Within PET-OMat-S (machine-learned potential), NbTiCN (P-6m2) is found to have a min. optical phonon freq. at Γ (imag. as negative) of 104.9 cm⁻¹. Bi<sub>2</sub>WO<sub>6</sub> (Aea2) was studied in r2SCAN (remark: without LO-TO splitting), where its highest phonon wavenumber at q = 0 (without LO–TO splitting) equals 990 cm⁻¹. When Bi2WO6 (orthorhombic Aurivillius, Pca21) is measured, the highest zone-centre phonon is 816 cm⁻¹ (powder, 300 K, Raman). Within LDA, MgTiAu<sub>2</sub>Si<sub>2</sub> (P-6m2) is found to have a DOS within ~0.2 eV of E<sub>F</sub> of 0.469 states/eV per atom and a largest atomic spin magnetic moment of 0.000 Bohr magnetons. Within r²SCAN+SOC, FeMn<sub>4</sub> (I4/m) (P = 12 GPa) is found to have a magnetic moment of 0.0 μ_B/atom. LuTaN<sub>2</sub> (P6<sub>3</sub>/mmc) was studied in HISS, where its min. optical phonon freq. at Γ (imag. as negative) equals 91.54 cm⁻¹. H<sub>3</sub>SBr (R3m) (uniaxially strained by +1.5% along [1-100]) was studied in BEEF-vdW (remark: doubtful: it relaxed to a cell whose proportions differ from the given one's by over 8%), where its volume equals 18 Å³/atom. Within r2SCAN, La<sub>2</sub>PdCuGe<sub>2</sub> (P-6m2) (uniaxially strained by +1.6% along [1-100]) is found to have a min. optical phonon freq. at Γ (imag. as negative) of 39.09 cm⁻¹. Within r2SCAN, AgCo7 (P4/mmm) (remark: doubtful: two programs disagree under PBEsol) is found to have a magnetic moment of 1.6 μ_B/atom.